Calculated properties

| crystal | symmetry | experimental value | theory | average volume per atom [Å³ per atom] |
|---|---|---|---|---|
| trigonal Cu2Co3O5 | P-3m1 | - | r2SCAN+U | 10.2 |
| triclinic zinc pyrovanadate | P-1 | Zn2V2O7 (C2/m): volume 12.71 Å³/atom (diffraction) | DFT-r2SCAN | 12.8 |
| rhombohedral Ti13Mn5Cu6O4 | R-3m | - | DFT-r2SCAN | 13.0 |
| monoclinic Ni2SnTe3 | Pc | - | r2SCAN+rVV10 | 21.0 |
| HfAsTe | Immm | - | r2SCAN+rVV10 | 23.1 |
| tetragonal Ta10Au | I4/mmm | - | DFT-r2SCAN | 18.0 |
| AlBO3 | I-4m2 | AlBO3 (R-3c): volume 7.91 Å³/atom (diffraction) | DFT-r2SCAN | 7.3 |
| triclinic MoPNSe3 | P1 | - | r2SCAN+rVV10 | 21.6 |
| orthorhombic MnFeO2(OH) | Cmc21 | - | r2SCAN+U+rVV10 | 9.7 |
| Mg3Co2Zn | Fd-3m | - | r2SCAN+rVV10 | 16.3 |
| trigonal calcium selenate | P3121 | - | DFT-r2SCAN | 13.7 |
| rhombohedral HfNbC2 | R-3m | - | DFT-r2SCAN | 11.8 |